Task: estimate the PET-OMAD-S (machine-learned potential) result for SnSi₂Ge₃ (P3m1).
Answer: lowest zone-centre optic mode frequency (negative when imaginary) 42.90 cm⁻¹

Q: What does PET-OMat-S (machine-learned potential) give for VZrHf₂ (Imm2)?
A: The lowest zone-centre optic mode frequency (negative when imaginary) is 69.76 cm⁻¹.

Q: What does r²SCAN give for chalcopyrite AgGaSe2 (I-42d) (-3.6% biaxial strain in the (001) plane)?
A: The lowest zone-centre optic mode frequency (negative when imaginary) is 22.40 cm⁻¹.

Task: estimate the GGA-PBE result for Ga₂CS (P3m1) (under biaxial strain of +3% in the (0001) plane).
Answer: lowest zone-centre optic mode frequency (negative when imaginary) 98.97 cm⁻¹

Q: What does GGA-PBE give for InTl₂LiF₆ (Fm3̄m) (+2% [001] uniaxial strain, lateral dimensions fixed)?
A: The lowest zone-centre optic mode frequency (negative when imaginary) is 39.69 cm⁻¹, the orientationally averaged electronic relative permittivity ε_r,∞ is 3.032, the mean long-wavelength refractive index is 1.741 and the n_e − n_o is 0.000.

In experiments on Si3N4 (P63/m), the electronic permittivity is 4.
Q: What does GGA-PBEsol give for willemite-II trisilicon tetranitride?
A: The lowest zone-centre optic mode frequency (negative when imaginary) is 272.7 cm⁻¹ and the orientationally averaged electronic relative permittivity ε_r,∞ is 4.743.

Q: What does GGA-PBEsol give for rock-salt NbC (Fm-3m) (-1.6% biaxial strain in the (001) plane)?
A: The lowest zone-centre optic mode frequency (negative when imaginary) is 519.9 cm⁻¹.

Q: What does SevenNet-0+D3(BJ) (machine-learned potential) give for Lu₄P₂O₃ (P6̄m2)?
A: The lowest zone-centre optic mode frequency (negative when imaginary) is -105.6 cm⁻¹.

Q: What does PET-OMat-S (machine-learned potential) give for AlGaTi₂ (Pmm2)?
A: The lowest zone-centre optic mode frequency (negative when imaginary) is 105.8 cm⁻¹.

Q: What does Stillinger-Weber (force field) give for Hg₂Zn₅SeTe₆ (Imm2)?
A: The lowest zone-centre optic mode frequency (negative when imaginary) is 29.84 cm⁻¹.

Q: What does r²SCAN give for AlCuNb₂ (Pmmm) (+2% biaxial strain parallel to (001), zero out-of-plane strain)?
A: The lowest zone-centre optic mode frequency (negative when imaginary) is 104.3 cm⁻¹.

Task: estimate the PET-OMat-S (machine-learned potential) result for TiNbAl6 (P4/mmm).
Answer: lowest zone-centre optic mode frequency (negative when imaginary) 146.7 cm⁻¹

Task: estimate the GGA-PBEsol result for AlGaNP (P3m1).
Answer: lowest zone-centre optic mode frequency (negative when imaginary) 110.2 cm⁻¹

Q: What does SevenNet-0 (machine-learned potential) give for AlTi₆N₇ (C2/m)?
A: The lowest zone-centre optic mode frequency (negative when imaginary) is 166.6 cm⁻¹.

Task: estimate the GGA-PBEsol result for TiSiC₂ (R3m) (at the lattice parameters of HfSiC₂).
Answer: lowest zone-centre optic mode frequency (negative when imaginary) 176.8 cm⁻¹, orientationally averaged electronic relative permittivity ε_r,∞ 13.45 and mean long-wavelength refractive index 3.667

Task: estimate the LDA result for a 2D form of GeS (germanium(II) sulfide) (ΔL/L_0 = +2.4% along the in-plane direction orthogonal to a shortest lattice vector, other dimensions clamped).
Answer: lowest zone-centre optic mode frequency (negative when imaginary) 81.06 cm⁻¹

Task: estimate the r²SCAN result for a 2D form of MoWS₂Se₂.
Answer: lowest zone-centre optic mode frequency (negative when imaginary) 117.7 cm⁻¹

Task: estimate the PET-OMat-S (machine-learned potential) result for Ca3CrReSe7 (I4mm).
Answer: lowest zone-centre optic mode frequency (negative when imaginary) -86.65 cm⁻¹

Task: estimate the PET-OMat-S (machine-learned potential) result for Cr₄ZnCoO₈ (F4̄3m).
Answer: lowest zone-centre optic mode frequency (negative when imaginary) 176.9 cm⁻¹

Task: estimate the PET-MAD-S 1.6 (machine-learned potential) result for GeSi₂ (C2/m) (+3% biaxial strain parallel to (001), zero out-of-plane strain).
Answer: lowest zone-centre optic mode frequency (negative when imaginary) 115.5 cm⁻¹

Task: estimate the MACE-MPA-0 (machine-learned potential) result for MoIrSe2Te2 (P2/m).
Answer: lowest zone-centre optic mode frequency (negative when imaginary) 56.20 cm⁻¹

Task: estimate the PET-OMat-S (machine-learned potential) result for Fe₅Mn₃ (Im3̄m).
Answer: lowest zone-centre optic mode frequency (negative when imaginary) 163.6 cm⁻¹

Q: What does GGA-PBE give for LaF3 (Pnma) (+0.5% uniaxial strain along [100])?
A: The lowest zone-centre optic mode frequency (negative when imaginary) is 75.12 cm⁻¹.

Q: What does PET-OMat-S+D3(BJ) (machine-learned potential) give for GaIn₅P₆ (P4̄m2)?
A: The lowest zone-centre optic mode frequency (negative when imaginary) is 47.49 cm⁻¹.